According to LDA, a two-dimensional structure of W₃S₅Se (space group Cm, #8) (1L) (remark: doubtful) has an ionisation energy of 5.68 eV.
At the PBE level, Ba₄SnPbO₈ (space group P2/m, #10) shows a heat of formation of -2.11 eV/atom.
At the PET-OMat-S (machine-learned potential) level, BaSeS (space group Cc, #9) (remark: without LO-TO splitting) shows a highest optical phonon frequency at Γ of 346 cm^-1.
According to rigid-ion Morse (force field), hexagonal Gd₂O₃ (space group P-3m1, #164) has a volume per atom of 14.9 Å³/atom. Experimentally, Gd2O3 (Ia-3) has a volume of 15.80 Å³/atom (293 K, diffraction).
According to PW91, a neutral vacancy on the phosphorus sublattice in cristobalite-like BPO₄ (30-atom cell, μi = μi(pure element)) (remark: doubtful: it includes the strain energy of another functional's geometry) has a ΔEf of 11.57 eV.
According to PBEsol, a (11-20) slab of AgCu (space group R-3m, #166) (slab thickness = 6.9 Å) has a DOS within ~0.2 eV of EF of 0.334 states/eV per atom.
According to PBEsol, ordered Ba₀.₅Ca₀.₅TiO₃ (space group Pmm2, #25) has a calculated largest Eg near the Fermi energy of 2.038 eV and a calculated HOMO-LUMO gap of 2.038 eV.
At the PET-MAD-S 1.6 (machine-learned potential) level, ordered Mg₀.₇₅Zn₀.₂₅Se (space group R-3m, #166) shows a second-order elastic constant C44 of 34.89 GPa, a ν_VRH of 0.272, an aggregate compressional wave velocity VP of 5.018 km/s, a transverse elastic wave velocity in the polycrystal of 2.810 km/s and a Debye temperature derived from elastic moduli of 342.3 K.
According to r2SCAN+SOC, bismuth on the hafnium site in Ti₃HfCN₃ (space group R3m, #160) (1/4 substitution) (remark: doubtful: it includes the strain energy of another functional's geometry) has a substitutional energy of 8.92 eV.
At the SevenNet-0 (machine-learned potential) level, ordered Ba₀.₅Sr₀.₅Zr₀.₅Ti₀.₅O₃ (space group Pmm2, #25) (remark: doubtful: the cell and its end members may not have kept one structure) shows a ΔH_mix relative to Ba₂ZrTiO₆ (P4mm) and Sr₂ZrTiO₆ (P4mm) of 3.028 meV atom⁻¹.
According to PBE+D3(BJ), a two-dimensional structure of ordered HfTe₀.₅Se₁.₅ (space group P-3m1, #164) (1L) has a cleavage energy Ecl of 0.43 J m-2.
According to HSE06@PBE, a (110) slab of zircon-type ZrSiO₄ (slab thickness = 9.4 Å) has a calculated bandgap of 6.32 eV. Experiment gives bulk ZrSiO4 (I41/amd) a band gap of 7.1 eV (estimate from synchrotron-excited luminescence spectra).
According to WC, Mg₁₆O₁₅N (space group Im-3m, #229) has a calculated largest Eg near the Fermi energy of 4.023 eV and a calculated HOMO-LUMO gap of 0.000 eV.
At the CHGNet 0.3.0 (machine-learned potential) level, a (001) slab of face-centered cubic Ti (slab thickness = 10.1 Å) shows a specific surface energy of 0.82 J m-2. As measured, Ti (phase not stated) has a mean surface energy of 1.69 J/m² (at the melting point).
At the vdW-DF2 level, ordered PtSeTe₀.₅S₀.₅ (space group Pm, #6) shows a DOS within ~0.4 eV of EF of 0.268 states/eV per atom.
At the PET-MAD-S 1.6 (machine-learned potential) level, a (101) slab of SrCu₂As₂ (space group I4/mmm, #139) (slab thickness = 11.6 Å) shows a specific surface energy of 0.71 J m-2.
At the PBE level, a (110) film of Ta (about 14 Å thick, with Au for the outermost Ta) shows a DOS within ~0.2 eV of EF of 1.021 states/eV per atom.
At the GFN1-xTB (tight binding) level, antimony on the sulfur site (next to 2 Nb and 1 W) in NbWS₂Se₂ (space group Cm, #8) (1/12 substitution) (remark: doubtful: the average over energy may be far from the value at the Fermi level itself, and can even change the other way) shows a DOS within ~0.4 eV of EF of 0.681 states/eV per atom.
According to PBE, the (11-20) surface of CuInS2 (space group P3m1) (3.9 Å film) has a specific surface energy of 0.24 J m-2.
According to LDA, a (100) slab of Li₂VO₂F (approximately 9 Å thick, indexed in the ordered unit cell, with Mn on the outermost V sites) has a net magnetic moment μ of 0.33 μB per atom.
At the LDA level, arsenic on the tellurium site (site 3 of 3) in ordered TiS₀.₅Se₀.₇₅Te₀.₇₅ (space group P3m1, #156) (1/9 substitution) shows a DOS within ~0.4 eV of EF of 0.719 states/eV per atom.
At the PBE+D3(BJ) level, the (010) surface of GeSiC (space group Imm2) (3.4 Å film) shows a CBM depth below vacuum of 3.62 eV.
According to PBEsol, a (010) film of Si2N2O (about 8 Å thick, with Sb for the outermost N) has a mean nearest-neighbour (NN) spacing of 1.756 Å, a thickness between the outermost atoms of 8.986 Å and a shortest interatomic distance between a substituted site and the remainder of the film of 2.452 Å.
According to MACE-MPA-0 (machine-learned potential), Cs₄Ba₅Na₃ (space group Amm2, #38) has a volume per atom of 74.7 Å³/atom.
At the PBEsol level, a (001) slab of β-FeB (space group Pnma, #62) (slab thickness = 6.0 Å) (remark: doubtful: it includes the strain energy of another functional's geometry) shows a specific surface energy of 3.60 J m-2.
At the optB88-vdW level, a (001) slab of WMo₂Si₆ (space group C222, #21) (slab thickness = 19.9 Å) (remark: doubtful: it includes the strain energy of another functional's geometry) shows a specific surface energy of 2.03 J m-2.
According to LDA, PtGe2 (space group Pnnm) has a DOS within ~0.4 eV of EF of 0.390 states/eV per atom.
According to r2SCAN, Si₄Ge₃C (space group P-43m, #215) (remark: doubtful: it includes the strain energy of another functional's geometry) has a heat of formation of 0.22 eV/atom.
At the PBE level, a (010) slab of WMo₂ (space group Fmmm, #69) (slab thickness = 8.9 Å) shows a DOS within ~0.2 eV of EF of 0.907 states/eV per atom.
According to r2SCAN, tungsten on the titanium site in ordered Zr₀.₅Ti₀.₅Si₂ (space group F222, #22) (16.7% W doping) has a unit cell dimension a of 4.942 Å, a unit-cell parameter b of 8.471 Å, a cell parameter along the c axis of 8.743 Å, an average distance from the dopant site to its 10 nearest neighbors of 2.748 Å and a relative change in volume per atom of -0.680 %.
At the LDA level, a (10-10) slab of MgCdZnTe₃ (space group P6₃mc, #186) (slab thickness = 3.9 Å) (remark: doubtful: it includes the strain energy of another functional's geometry) shows a specific surface energy of 0.37 J m-2.
At the PBEsol level, a neutral vacancy on the platinum sublattice in L1₁-ordered PtCu (calculated in a cell of 32 atoms) shows a DOS within ~0.4 eV of EF of 0.548 states/eV per atom.